r2SCAN gives tetragonal Sc5NS4 [I4/m, tetragonal] a volume of 16.5 Å³ per atom.

r2SCAN gives monoclinic Mg8Pd2Zn [C2/m, monoclinic] an interband ε2 (0.5 eV) of 120, an interband ε2 (0.75 eV) of 66, an interband ε2 (1 eV) of 40, an interband ε2 (1.25 eV) of 31, an interband ε2 (1.5 eV) of 25 and an interband ε2 (2 eV) of 14.

r2SCAN gives cubic Ni6GaGe [Fm-3m, cubic] an interband ε2 (3 eV) of 8.7 and an interband ε2 (5 eV) of 7.8.

As measured, BaCeO3 (Pnma) has an optical gap of 4.1 eV (at an unstated temperature, by optical absorption spectroscopy). r2SCAN predicts that rhombohedral BaCeO3 [R-3c] has a calculated least direct gap of 2.52 eV.

r2SCAN+rVV10 gives orthorhombic BaMg2MnSe4 [Cmcm, orthorhombic] a nearest neighbours (Mn–Se) of 2.44 Å, a nearest neighbours (Mg–Se) of 2.69 Å and a nearest neighbours (Ba–Se) of 3.20 Å.

r2SCAN gives ZnPt(CN)4 [P42/mcm] a nearest neighbours (C–N) of 1.16 Å, a nearest neighbours (Zn–N) of 1.95 Å and a nearest neighbours (Pt–C) of 1.97 Å.

r2SCAN gives GaVO4 [Cmcm] a shear modulus of 63.6 GPa, a Young's modulus of 160 GPa, a Poisson ratio of 0.26, a density of 4.46 g/cm³, a hydrostatic bulk modulus of 107 GPa and a universal anisotropy index of 0.33.

r2SCAN+rVV10 predicts that orthorhombic CaYAgTe2Se [Cmcm, orthorhombic] has an elastic constant (C11) of 89.2 GPa, an elastic constant (C12) of 32.7 GPa, an elastic constant (C13) of 30.0 GPa, an elastic constant (C22) of 84.8 GPa, an elastic constant (C23) of 30.8 GPa and an elastic constant (C33) of 81.4 GPa.

r2SCAN+rVV10 gives orthorhombic RaBrCl [Pnma, orthorhombic] a mean Bader charge (Ra) of 1.63 e, a mean Bader charge (Br) of -0.80 e and a mean Bader charge (Cl) of -0.83 e.

r2SCAN predicts that orthorhombic HfIrGe [Pnma, orthorhombic] has a quadrupole coupling size (Ge) of 2.57 MHz and a highest NQR line (Ge) of 0.410 MHz.

r2SCAN predicts that Sr2Cu4GeSi3 [P-4m2] has a plasma frequency of 5.59 eV, a rms Fermi velocity of 7.73 ×10⁵ m/s, a resistivity times mean free path of 12.5 ×10⁻¹⁶ Ω m², a lowest plasma frequency of 4.53 eV, a highest plasma frequency of 6.05 eV and a resistivity times mean free path along best axis of 10.6 ×10⁻¹⁶ Ω m².

r2SCAN+rVV10 predicts that monoclinic MnPd2Te3 [P21/m, monoclinic] has a sizes of spin moments (with spin-orbit coupling, Mn) of 4.11 μB.